Q: What does r2SCAN give for Na14Bi5 (I4/m)?
A: The volume per atom is 29 Å³ per atom.

Task: estimate the r2SCAN+rVV10 result for Cs3Mo2Cl9 (P-3m1).
Answer: volume per atom 28 Å³ per atom
Experimentally, Cs3Mo2Cl9 (P63/mmc) has a volume of 29.07 Å³/atom (diffraction).

Q: What does r2SCAN+rVV10 give for ScKSe2 (R-3m)?
A: The volume per atom is 26 Å³ per atom.

Task: estimate the r2SCAN result for Ga3Tb5 (I4/mcm).
Answer: volume per atom 26 Å³ per atom

Q: What does r2SCAN give for AgCu3MgHo (R3m) (ISPIN = 1)?
A: The volume per atom is 16 Å³ per atom.

Task: estimate the r2SCAN result for RbPO3 (C2221).
Answer: volume per atom 17 Å³ per atom
As measured, RbPO3 (P21/c) has a volume of 16.50 Å³/atom (diffraction).

Task: estimate the r2SCAN+U result for VB3O6 (P-1).
Answer: volume per atom 12 Å³ per atom

Q: What does r2SCAN give for VTiSc2C4 (Pmmn) (ISPIN = 1)?
A: The volume per atom is 11 Å³ per atom.

Q: What does r2SCAN give for Gd2SrSe4 (Fd-3m)?
A: The volume per atom is 33 Å³ per atom.

Q: What does r2SCAN give for MoMnLa2O6 (P2_1/c)?
A: The volume per atom is 13 Å³ per atom.

Q: What does r2SCAN+rVV10 give for WTa2SnS6 (P6_322)?
A: The volume per atom is 20 Å³ per atom.

Q: What does r2SCAN+D4 give for Al2Bi3Te3I3Br6 (Cm)?
A: The volume per atom is 38 Å³ per atom.

Q: What does PBE give for LiClO4 (F-43m)?
A: The volume per atom is 17 Å³ per atom.
As measured, LiClO4 (Pnma) has a volume of 12.05 Å³/atom (diffraction).

Q: What does r2SCAN give for HfGdF7 (P2_1)?
A: The volume per atom is 16 Å³ per atom.

Task: estimate the r2SCAN result for BiTl2KF6 (Fm-3m).
Answer: volume per atom 21 Å³ per atom

Task: estimate the r2SCAN+rVV10 result for BeNa3Cl5 (Fm-3m).
Answer: volume per atom 25 Å³ per atom